{"compound": "VPt", "space_group": "P4/mmm", "system": "+3% biaxial strain in the (100) plane", "method": "GGA-PBEsol", "atomic volume [A^3/atom]": 14.5, "experimental value": "unstrained VPt (P4/mmm): volume 14.08 Å³/atom (diffraction)"}
{"compound": "Ga1 In3 P3 Sb1", "space_group": "Pmm2", "method": "MACE-MPA-0 (machine-learned potential)", "Hill-averaged shear modulus GH [GPa]": 24.34, "Young's modulus (Voigt–Reuss–Hill average) [GPa]": 63.90, "isotropic Poisson ratio (VRH)": 0.312, "Vickers hardness HV from an empirical formula [GPa]": 3.676, "polycrystalline longitudinal sound velocity [km s⁻¹]": 4.309, "transverse elastic wave velocity in the polycrystal [km s⁻¹]": 2.251}
{"compound": "Ge1 La3 S2", "space_group": "Immm", "method": "r²SCAN", "DOS near EF (about ±0.4 eV) [states/eV per atom]": 0.343, "frequency of the highest optical mode at Γ in the computed cell [cm⁻¹]": 234.8}
{"compound": "Hf1 O4 Sn1", "space_group": "Pmn2₁", "method": "PET-OMAD-S (machine-learned potential)", "Hill-averaged shear modulus GH [GPa]": 83.37, "Young's modulus (Voigt–Reuss–Hill average) [GPa]": 218.4, "isotropic Poisson ratio (VRH)": 0.310, "polycrystalline longitudinal sound velocity [km s⁻¹]": 5.543, "transverse elastic wave velocity in the polycrystal [km s⁻¹]": 2.910, "θD from elastic constants [K]": 447.5}
{"compound": "In5 Sr1", "space_group": "F-43m", "method": "GGA-PBEsol", "remark": "doubtful", "λ": 1.801, "electronic mean free path ℓ at room temperature [nm]": 2.493}
{"compound": "Al1 Mg1", "space_group": "Pm-3m", "method": "HSEsol", "atomic volume [A^3/atom]": 18.9}
{"compound": "Hf1 O7 Si2 V1", "space_group": "C2", "system": "at 1.5 gigapascals", "method": "HSE", "remark": "without LO-TO splitting", "highest-frequency Γ mode without LO–TO splitting [cm⁻¹]": 1200}
{"compound": "Al1 Na1 O6 Pb2", "space_group": "R3", "method": "rev-vdW-DF2+U", "conduction-band effective mass [mₑ]": 0.28}